| Formula | Symmetry | System | Functional | Remark | Result | lab value |
|---|---|---|---|---|---|---|
| cubic perovskite SrTiO₃ | - | In incorporated on the Ti sublattice, with 25% indium | B3LYP | - | theoretical widest gap near the Fermi level 3.679 eV; theoretical gap between filled and empty levels 0.000 eV; largest spin moment on one atom 0.097 μB | undoped SrTiO3 (cubic perovskite, Pm-3m): band gap = 3.3 eV (indirect, approximate) |
| AlB₅N₆ | Cm | Se incorporated on the N sublattice (site 2 of 6), 1/18 substitution | HSE06@PBE | - | theoretical widest gap near the Fermi level 1.656 eV; theoretical gap between filled and empty levels 1.656 eV; net spin moment of the cell 1 μB; largest spin moment on one atom 0.115 μB | - |
| SnSiO₄ | C222₁ | - | DFT-PBEsol | - | theoretical widest gap near the Fermi level 2.982 eV; theoretical gap between filled and empty levels 2.982 eV | - |
| alpha-GaN | - | - | HSE06@PBE | - | theoretical widest gap near the Fermi level 2.920 eV; theoretical gap between filled and empty levels 2.920 eV | band gap = 3.4 eV (bulk) |
| ZnGeO₃ ilmenite | - | neutral Ge vacancy, 40 atoms per supercell | hybrid DFT (HSE06) | - | theoretical widest gap near the Fermi level 2.301 eV; theoretical gap between filled and empty levels 0.000 eV; net spin moment of the cell 4 μB; largest spin moment on one atom 0.545 μB | - |
| AlIn₃P₄ | P4̄3m | neutral Li interstitial defect, 32 atoms per supercell | PBE+D3(BJ) | - | theoretical widest gap near the Fermi level 1.076 eV; theoretical gap between filled and empty levels 0.000 eV | AlIn3P4 (alloy, P63mc): band gap = 2.05 eV (nanostructure, 300 K, cathodoluminescence) |
| In₃Ga₂AlN₆ | Cm | Ge incorporated on the Ga sublattice (site 1 of 2), 1/6 substitution | DFT (r2SCAN) | - | theoretical widest gap near the Fermi level 0.955 eV; theoretical gap between filled and empty levels 0.000 eV | - |
| Mg₆S₂Se₃Te | P3m1 | - | r2SCAN0 | - | theoretical widest gap near the Fermi level 3.319 eV; theoretical gap between filled and empty levels 3.319 eV | - |
| SnSi₅C₆ | P3m1 | neutral Si vacancy (site 3 of 5), 36 atoms per supercell | DFT (LDA) | doubtful: the moment doesn't fit the electron count, so bands are partly filled on this k-mesh | theoretical widest gap near the Fermi level 0.857 eV; theoretical gap between filled and empty levels 0.000 eV | - |
| GeSi2 | Cm | neutral Li interstitial, 36-atom cell | DFT (r2SCAN) | - | theoretical widest gap near the Fermi level 0.709 eV; theoretical gap between filled and empty levels 0.000 eV | - |
| w-BN | P63mc | P substituting for N, 1 in 18 | HSE06@PBE | - | theoretical widest gap near the Fermi level 5.513 eV; theoretical gap between filled and empty levels 5.513 eV | undoped BN (hexagonal, P63/mmc): band gap = 6.4 eV (approximate) |
| Bi₂Se₃O₁₀ | C2/c | neutral Se vacancy (4-fold site), 30 atoms per supercell | revPBE+D3(BJ) | doubtful | theoretical widest gap near the Fermi level 1.011 eV | - |
| TiSiC₂ | P3m1 | In incorporated on the Ti sublattice (site 3 of 3), 1/9 substitution | DFT (LDA) | - | theoretical widest gap near the Fermi level 0.994 eV; theoretical gap between filled and empty levels 0.000 eV | - |
| ScAlN2 | R3m | - | HSEsol | - | theoretical widest gap near the Fermi level 4.094 eV; theoretical gap between filled and empty levels 4.094 eV | - |
| CdBe₃SSe₃ | R3m | I incorporated on the S sublattice, 1/4 substitution | rev-vdW-DF2 | - | theoretical widest gap near the Fermi level 2.543 eV; theoretical gap between filled and empty levels 0.000 eV | - |
| Ga₂PAs | P4̄m2 | - | HSE06@PBE | - | theoretical widest gap near the Fermi level 1.577 eV; theoretical gap between filled and empty levels 1.577 eV | Ga2PAs (alloy, F-43m): band gap = 2.0 eV (300 K) |